We ran vdW-DF3-opt2 on FeSi (Pm-3m) and found that its volume is 10.3 Å³/atom.
When orthorhombic CH3BrClF (Pnma, no. 62) is calculated with r2SCAN+D3(BJ), the volume is 14.2 Å³/atom.
When Sc2Te (P63mc) is calculated with GGA-PBEsol, the volume is 25.3 Å³/atom.
We ran BEEF-vdW on tetragonal CuPtZr4 (I422, no. 97) (-2% biaxial strain in the (100) plane) and found that its volume is 19.7 Å³/atom.
We ran GAM on trigonal Hg3SSe2 (P3m1, no. 156) (-2% uniaxial strain along [0001]) and found that its volume is 31.0 Å³/atom.
In experiments on C14H8Fe2N6O4S4 (P-1), the volume is 12.81 Å³/atom (273 K, diffraction). When C14H8Fe2N6O4S4 (P-1) is calculated with r2SCAN+D3(BJ), the volume is 12.6 Å³/atom.
When trigonal In3GaN3As (P3m1, no. 156) is calculated with GGA-PBEsol, the volume is 16.9 Å³/atom.
We ran r2SCAN+D3(BJ) on triclinic C10H6Br2AgAt4N2 (P-1, no. 2) (at 1 GPa) and found that its volume is 17.6 Å³/atom.
We ran Stillinger-Weber (force field) on monoclinic HgCdZn3SeTe4 (Pm, no. 6) (-3% uniaxial strain along [010]) and found that its volume is 28.8 Å³/atom.
When orthorhombic CN (Pnnm, no. 58) is calculated with PET-OMAD-S (machine-learned potential), the volume is 6.2 Å³/atom.
We ran GGA-PBEsol on tetragonal GaNi5As (P4/mmm, no. 123) and found that its volume is 11.8 Å³/atom.
We ran PET-MAD-S 1.6 (machine-learned potential) on Ag2SnSbSe4 (P2/m) (-2.4% biaxial strain in the (001) plane) and found that its volume is 23.1 Å³/atom.